Computed values

With r2SCAN+rVV10, we obtain for C7H8ClNOZn [P212121] a distance to the next valence band of 0.00 eV.

With DFT (r2SCAN), we obtain for ThPa3O8 [R-3m] a colour CIELAB (L*) of 31, a colour CIELAB (a*) of 9, a colour CIELAB (b*) of -8 and a colour CIELAB (C*) of 12.

With r2SCAN+rVV10, we obtain for C9H9NO2 [P-1] a volume of 8.7 Å³/atom. As measured, C9H9NO2 (P-1) has a volume of 9.22 Å³/atom (150 K, diffraction).

Calculations on Ni5Ge [Cmmm] with DFT (r2SCAN) yield a colour CIELAB (L*) of 85, a colour CIELAB (a*) of -1, a colour CIELAB (b*) of 3 and a colour CIELAB (C*) of 3.